| Formula | Symmetry | System | measured | Functional | Electron work function [eV] |
|---|---|---|---|---|---|
| VSe₂ | - | Br-for-Se substitution (Br(Se)) in a sheet, x_Br = 4.17% | - | WC | 5.02 |
| WTe₂ | #31 | two-dimensional crystal, 2L | WTe2 (Pmn21): work function = 4.9 eV ((001) face, laser ARPES) | LDA | 4.60 |
| (010)-oriented ordered Ga₀.₅Al₀.₅Sb surface | #8 | 11.2 Å thin film | - | PBE | 4.29 |
| (110)-oriented TaVC₂ surface | #123 | 6.5 Å thin film | - | PBEsol | 3.89 |
| In | - | (111) film, about 9 Å thick | - | r2SCAN | 4.06 |
| (100)-oriented Al₃Cu₄ surface | #12 | 12.7 Å thin film | - | PBEsol | 4.50 |
| (100)-oriented Ni₆SiSe₂ surface | #107 | 7.1 Å thin film | - | PBEsol | 4.81 |
| (111)-oriented β-W surface | - | 5.5 Å thin film | W (Im-3m): work function = 4.6 eV ((111) face, clean substrate before CO adsorption) | PBEsol | 4.43 |
| (010)-oriented NiCoSi₂ surface | #26 | 23.0 Å thin film | - | rev-vdW-DF2 | 4.46 |
| (001)-oriented MnTe₂ surface | #205 | 6.4 Å thin film | - | PBE | 4.68 |
| (010)-oriented RuZrP surface | #62 | 5.8 Å thin film | - | r2SCAN | 4.02 |
| NbS2 | P-3m1 | sheet, 4 layers | - | PBE+D3(BJ) | 5.38 |